indium aluminum antimonide (In$_{5}$Al$_{2}$Sb$_{7}$) (P1), neutral Sb on the In site (site 2 of 3), 42 atoms/cell | PBE0 (remark: doubtful) | calculated widest gap near the Fermi level: 1.042 eV
indium sulfide (In$_{2}$S$_{5}$) (C2/m) | r²SCAN+D4 | calculated band gap: 1.3 eV
silver fluoride (Ag$_{2}$F$_{5}$) (C2/c), (110) surface plane, 9.6 Å thick layer | GGA-PBEsol | surface energy: 0.3 J/m²
Ti-Ta-Mo-Co compound Ti$_{2}$TaMoCo$_{8}$ (Pmm2), Hf-on-Ti substitution (next to 12 Co, 2 Ta and 2 Ti), 1 of 4 replaced | r²SCAN (remark: doubtful) | substitution energy: -0.1 eV
BiIn2Sb3Te9 (Cm), sheet, 2 layers | rVV10 (remark: doubtful: the gap is so narrow that the bands may be crossed or inverted) | calculated band gap: 0.1 eV
ε-FeSi-type NiSi, Cd-on-Si substitution, 1 of 16 replaced | HISS | density of states within about 0.4 eV of the Fermi level: 0.206 states/eV per atom
Ti3CoAl8 (P2/m), neutral Co-on-Ti antisite (next to 10 Al and 2 Co), 24-atom cell | r²SCAN | mean outward shift of the defect site's first shell of neighbours: -0.055 Å | largest shift of a host atom: 0.205 Å
manganese rhodium telluride (MnRhTe), (110) film, thickness ≈ 11 Å, indices referred to the ordered cell, Ni substituted for the outermost Mn | r²SCAN | work function: 4.5 eV
Ti3TaNb, (110) film, about 10 Å thick (on the ordered crystal's own axes), with Sc for the outermost Nb | GGA-PBEsol | density of states within about 0.2 eV of the Fermi level: 1.604 states/eV per atom
indium palladium antimonide (InPd$_{4}$Sb$_{3}$) (Imm2) | HSE (remark: doubtful: it includes the strain energy of another functional's geometry) | formation energy: -0.6 eV per atom
lithium gold sulfide (LiAuS$_{2}$) (C2/m) | HSEsol | calculated band gap: 0.6 eV
InAl$_{5}$Sb$_{2}$As$_{4}$ (Pm) | PET-MAD-S 1.6 (machine-learned potential) | shear modulus (Hill average): 31.94 GPa | Young's modulus (Hill average): 81.16 GPa | highest zone-centre vibration of the computed cell: 356.6 cm⁻¹ | energy of mixing from InAl5Sb6 and InAl5As6 in the Pm structure: 37.58 meV/atom | Poisson's ratio (Hill average): 0.271 | Vickers hardness (empirical estimate): 4.822 GPa
Ca-Zn-In compound CaZnIn$_{4}$, (110) film, thickness ≈ 13 Å, indices referred to the ordered cell, Mg substituted for the outermost Ca | HISS | density of states within about 0.2 eV of the Fermi level: 0.294 states/eV per atom
Sc-Pd-Ga compound ScPdGa (Pnma), (001) surface plane, 3.7 Å thick layer | r²SCAN | surface energy: 1.8 J/m²
Ga5P4Sb (I-4), (100) surface, 17.6 Å film | HSE12s+SOC | calculated band gap: 1.7 eV
Pb$_{5}$SSe$_{3}$Te (I4mm), neutral H at an interstitial site, 30 atoms/cell | HSE | calculated widest gap near the Fermi level: 0.838 eV | calculated gap between filled and empty levels: 0.000 eV
NbMoS$_{2}$Se$_{2}$ (Cm), sheet, 2 monolayers | HSE06+D3(BJ) | density of states within about 0.2 eV of the Fermi level: 0.333 states/eV per atom
sodium silver chloride (Na$_{2}$AgCl$_{3}$) (I4/mmm), (001) surface plane, 8.3 Å thick layer | GGA-PBEsol | surface energy: 0.2 J/m²
alpha-V$_{2}$O$_{5}$ (Pmmn) | HSE | calculated widest gap near the Fermi level: 3.401 eV | calculated gap between filled and empty levels: 3.401 eV; vs experiment: optical gap 2.47 eV (orthorhombic alpha-V2O5, powder, UV-Vis absorption)
ordered Hf$_{0.2}$Zr$_{0.8}$C (C2/m), W-on-Zr substitution (site 1 of 2), 1 of 12 replaced | r²SCAN (remark: doubtful) | substitution energy: 2.0 eV
Sc-Co-Pd compound Sc$_{3}$Co$_{2}$Pd (P4/mmm), (110) surface plane, 6.7 Å thick layer | LDA | work function: 3.6 eV
BaSrSeTe (R3m), (11-20) surface, 7.0 Å film | GGA-PBEsol | calculated band gap: 1.1 eV
Ru-Ni compound Ru$_{5}$Ni (R32), (10$\bar{1}$0) surface plane, 4.0 Å thick layer | HSE (remark: doubtful: it includes the strain energy of another functional's geometry) | surface energy: 3.1 J/m²
Ca-Pt-Au compound Ca$_{8}$Pt$_{5}$Au (I$\bar{4}$), Sc-on-Ca substitution (3-fold site), 1 of 16 replaced | GGA-PBEsol | density of states within about 0.4 eV of the Fermi level: 0.414 states/eV per atom